Simulation summary

Formula & Symmetry & Case & Method & Remark & Calculated VBM–CBM gap [eV] & observed \\
\hline
TaW3Mo3 & Cm, #8 & -0.5% biaxial strain parallel to (001) & PBE & - & 0.0 & - \\
HfSnSe4 & P-3m1, #164 & pressure: 3 GPa & LAK & doubtful: the k-points may have missed a band edge, or a crossing of bands & 0.5 & - \\
InGa2Al3N6 & P3m1 & - & PBE0 & - & 3.1 & - \\
SrPbCl4 & R-3m & +1.5% uniaxial strain along [11-20] & LDA & - & 4.0 & - \\
HfSnO4 & Cmmm, #65 & -1.2% uniaxial deformation along [100] & GW (G0W0 from PBEsol) & - & 4.1 & - \\
Sc2AlN3 & P-3m1, #164 & - & HSE06 & - & 1.5 & - \\
ordered Sn0.5Ge0.5S1.5Se0.5 & P1, #1 & +1.5% biaxial strain parallel to (001) & HSE06@PBE & - & 2.9 & - \\
ordered MoS1.5Se0.5 & P-3m1, #164 & - & GFN1-xTB (tight binding) & doubtful: it relaxed to a cell whose proportions differ from the given one's by over 8% & 0.8 & MoS1.5Se0.5 (alloy, P63/mmc): optical gap = 1.79 eV (1 layer, photoluminescence) \\
ZnO & F-43m & - & GW (G0W0 from PBE) & - & 1.7 & band gap = 3.27 eV (zinc blende) \\
TiSi2C3 & P63mc, #186 & - & rSCAN & - & 1.4 & - \\
Sn3Zn2S5 & I4/mmm, #139 & - & PBEsol & - & 0.0 & - \\
PbAl2Te4 & I422, #97 & - & HSE06@PBE & - & 1.4 & - \\
ordered AlP0.2As0.8 & R3m, #160 & - & RPBE & - & 1.5 & - \\
NbMoS4 & P-6m2, #187 & - & PBE+D2 & - & 0.0 & - \\
nickel monoaluminide & R-3m, #166 & fixed PtAl cell & LDA & - & 0.0 & unstrained NiAl (CsCl structure, Pm-3m): band gap = 0 eV (metallic, no gap) \\
germanium telluride & P63mc, #186 & - & HSE06 & - & 0.6 & GeTe (amorphous): optical gap = 0.7 eV (298 K, Tauc extrapolation, optical absorption) \\
CdIn & Pmmn, #59 & -3% biaxial strain parallel to (001) & PBEsol & - & 0.0 & - \\
zinc metasilicate & Cm, #8 & - & HSE06+D3(BJ) & - & 2.8 & - \\
NaLiPNbS6 & R3, #146 & - & GW (G0W0 from PBE) & - & 1.7 & - \\
calcite-type scandium borate & - & pressure: 3 GPa & PBE & - & 4.2 & - \\
paraelectric lithium niobate & R-3c, #167 & -0.5% biaxial strain parallel to (11-20) & LDA & - & 2.5 & unstrained LiNbO3 (R3c): optical gap = 3.81 eV (optical absorption) \\
PbCl2 & P63mc & - & PBE0 & - & 5.2 & PbCl2 (orthorhombic, Pnma): band gap = 4.86 eV (5 K, from n=1 and n=2 excitons, assumed hydrogenic, exciton series) \\
K2NiF4-type Sr2MnO4 & - & - & r2SCAN & doubtful: two programs disagree under PBEsol & 1.1 & - \\
Li2Te & Fm-3m & at 4 GPa & PBEsol & - & 2.1 & - \\